| crystal | space group | case | method | remark | result | lab value |
|---|---|---|---|---|---|---|
| Pd3Rb2Te4 | Fddd | +1% [100] uniaxial strain | DFT (PBE) | - | electron band mass 0.57 m0 | - |
| Ti2C | Fd-3m | (001) plane strained biaxially by -2% | SevenNet-0 (machine-learned potential) | - | strain energy E_s 6.152 meV/atom; ⟨σ_∥⟩ (tension positive) -3.797 GPa | - |
| Pb6S3SeTe2 | C2/m | - | DFT (PBE) | - | d_min(Te–first shell) 3.220 Å; largest Te–ligand distance in the first coordination shell 3.251 Å | - |
| Al2CuAg | P2/m | (001) plane strained biaxially by +2.4% | rev-vdW-DF2 | doubtful | DOS at the Fermi level 0.297 states/eV per atom | - |
| SnNi4Zr | F-43m | - | rev-vdW-DF2 | doubtful: it includes the strain energy of another functional's geometry | formation energy from the elements -0.4 eV per atom | - |
| Al3Ga3In2N8 | Pm | (100) plane strained biaxially by +1% | PBE0@PBE | - | calculated energy gap 3.3 eV | - |
| MoWSe4 | - | 2D slab, strained +1.6% along both in-plane axes | optB86b-vdW | - | hole effective mass (harmonic mean over directions) 0.515 m0 | - |
| Na2SrGeS4 | I-42m | -3% uniaxial strain along [001] | rVV10 | - | calculated lowest direct band-gap energy E_dir 2.522 eV | unstrained Na2SrGeS4 (R3c): band gap 3.8 eV (powder, optical absorption edge) |